Computed values

| crystal | symmetry | theory | result | measured |
|---|---|---|---|---|
| Na₄NbS₂F₃ | R3m | HSE06+D3 | formation energy -2.34 eV per atom | - |
| GaSe | P-6m2 | DD-RSH-CAM with spin-orbit coupling | theoretical band gap 2.18 eV | band gap = 2.03 eV (300 K, quoted from Bube 1960) |
| AlN₂Cl₃ | P6₃mc | r²SCAN | electronic permittivity 2.31 | - |
| CsVCl₂F | Cmcm | r2SCAN+rVV10 | theoretical least direct gap 2.35 eV | - |
| Bi₂NbBr₂ | Immm | GGA-PBE | volume 37.1 Å³ per atom | - |
| Ta2VGe6 | C222 | r²SCAN | net magnetic moment 0.00 μB per atom | - |
| Ba2H3PO3(HPO3)2 | P1 | r²SCAN | theoretical band gap 6.45 eV | - |
| Cs₂MoCl₄ | P4/mmm | HSE | volume 38.6 Å³ per atom | - |